Calculated properties

inverse spinel Fe2MgO4 in Imma by r²SCAN (remark: without LO-TO splitting) -> highest phonon wavenumber at q = 0 (without LO–TO splitting) 679 cm-1
SbSeI in Pnma by PBE+D3 (remark: without LO-TO splitting) -> highest phonon wavenumber at q = 0 (without LO–TO splitting) 206 cm-1 [experiment: SbSeI (Pnma): highest zone-centre phonon = 207 cm⁻¹ (film, Raman)]
LiI in Fm-3m by PET-MAD, harmonic, on a structure that the potential relaxed and DFT didn't (remark: without LO-TO splitting) -> highest phonon wavenumber at q = 0 (without LO–TO splitting) 131 cm-1 [experiment: LiI (Fm-3m): highest zone-centre phonon = 144 cm⁻¹ (film, far-infrared transmission)]
Nb3Br8 in R-3m by PET-OMat, harmonic, on a structure that the potential relaxed and DFT didn't (remark: without LO-TO splitting) -> highest phonon wavenumber at q = 0 (without LO–TO splitting) 291 cm-1 [experiment: highest zone-centre phonon = 310 cm⁻¹ (300 K, polarized Raman scattering)]
double perovskite FeNaCs2Cl6 by revPBE (remark: without LO-TO splitting) -> highest phonon wavenumber at q = 0 (without LO–TO splitting) 251 cm-1 [experiment: highest zone-centre phonon = 299.7 cm⁻¹ (single crystal, 110 K, polarised Raman scattering)]
cubic Co3O4 by HSE06 (remark: without LO-TO splitting) -> highest phonon wavenumber at q = 0 (without LO–TO splitting) 740 cm-1 [experiment: highest zone-centre phonon = 691 cm⁻¹ (spinel, 312 K, A1g, Raman-active modes only)]
antifluorite Mg2Si by r²SCAN, harmonic (remark: without LO-TO splitting) -> highest phonon wavenumber at q = 0 (without LO–TO splitting) 285 cm-1 [experiment: highest zone-centre phonon = 266.9 cm⁻¹ (300 K, infrared-active TO mode)]
HgTe in F-43m by PET-OMat, harmonic, on a structure that the potential relaxed and DFT didn't (remark: without LO-TO splitting) -> highest phonon wavenumber at q = 0 (without LO–TO splitting) 102 cm-1 [experiment: HgTe (zinc blende, F-43m): highest zone-centre phonon = 116 cm⁻¹ (film, 1.5 K, resonant Raman scattering)]
rutile MnF2 by OFR2 (remark: without LO-TO splitting) -> highest phonon wavenumber at q = 0 (without LO–TO splitting) 464 cm-1 [experiment: highest zone-centre phonon = 476 cm⁻¹ (rutile, single crystal, 298 K, B2g, highest Raman-active mode; infrared modes not listed, Raman scattering)]
rock-salt CaS in Fm-3m by PBEsol (remark: without LO-TO splitting) -> highest phonon wavenumber at q = 0 (without LO–TO splitting) 230 cm-1 [experiment: highest zone-centre phonon = 229 cm⁻¹ (single crystal, infrared reflection)]
InP by revTPSS (remark: without LO-TO splitting) -> highest phonon wavenumber at q = 0 (without LO–TO splitting) 287 cm-1 [experiment: highest zone-centre phonon = 305 cm⁻¹ (zinc blende, single crystal, 300 K, Raman scattering)]
TmPO4 in I41/amd by vdW-DF-cx (remark: without LO-TO splitting) -> highest phonon wavenumber at q = 0 (without LO–TO splitting) 1044 cm-1 [experiment: highest zone-centre phonon = 1065 cm⁻¹ (single crystal, 295 K, polarised Raman scattering)]
zircon-type ScPO4 by AM05 (remark: without LO-TO splitting) -> highest phonon wavenumber at q = 0 (without LO–TO splitting) 1062 cm-1
zinc-blende CdTe in F-43m by vdW-DF3-opt2 (remark: without LO-TO splitting) -> highest phonon wavenumber at q = 0 (without LO–TO splitting) 138 cm-1 [experiment: highest zone-centre phonon = 141 cm⁻¹ (Raman scattering)]
1T-PtS2 in P-3m1 by RPBE (remark: it relaxed far from the starting structure; without LO-TO splitting) -> highest phonon wavenumber at q = 0 (without LO–TO splitting) 318 cm-1 [experiment: PtS2 (P-3m1): highest zone-centre phonon = 343 cm⁻¹ (film, Raman)]
zircon-type VLuO4 by PBEsol, harmonic, on the crystal relaxed again in that (remark: without LO-TO splitting) -> highest phonon wavenumber at q = 0 (without LO–TO splitting) 906 cm-1 [experiment: highest zone-centre phonon = 901 cm⁻¹ (Raman)]
matlockite-type BiOI by r²SCAN+D3 (remark: without LO-TO splitting) -> highest phonon wavenumber at q = 0 (without LO–TO splitting) 449 cm-1
rocksalt NbC by HSE06+D3 (remark: without LO-TO splitting) -> highest phonon wavenumber at q = 0 (without LO–TO splitting) 580 cm-1 [experiment: zone-centre TO phonon = 17 THz (zone-centre optical mode, TO and LO not distinguished)]
B2 TlCl by PET-OMat, harmonic, on a structure that the potential relaxed and DFT didn't (remark: too near zero to be told from an imaginary frequency; without LO-TO splitting) -> highest phonon wavenumber at q = 0 (without LO–TO splitting) 17 cm-1 [experiment: zone-centre TO phonon = 63 cm⁻¹ (infrared reflectivity oscillator fit)]
CrK2O4 in Pnma by optB88-vdW (remark: without LO-TO splitting) -> highest phonon wavenumber at q = 0 (without LO–TO splitting) 945 cm-1
MnBaO3 in P63mc by LDA (remark: without LO-TO splitting) -> highest phonon wavenumber at q = 0 (without LO–TO splitting) 687 cm-1 [experiment: highest zone-centre phonon = 660 cm⁻¹ (single crystal, 295 K, Raman)]
calomel (HgCl) by PBE0 (remark: without LO-TO splitting) -> highest phonon wavenumber at q = 0 (without LO–TO splitting) 287 cm-1 [experiment: highest zone-centre phonon = 270 cm⁻¹ (A1g symmetric Hg-Cl stretch, Raman)]
Ti4AlN3 in P63/mmc by revTPSS (remark: without LO-TO splitting) -> highest phonon wavenumber at q = 0 (without LO–TO splitting) 614 cm-1 [experiment: highest zone-centre phonon = 596 cm⁻¹ (highest Raman-active mode, E1g, Raman spectroscopy)]
ilmenite-type TiNiO3 by AM05 (remark: without LO-TO splitting) -> highest phonon wavenumber at q = 0 (without LO–TO splitting) 647 cm-1 [experiment: highest zone-centre phonon = 705 cm⁻¹ (powder, Raman spectroscopy)]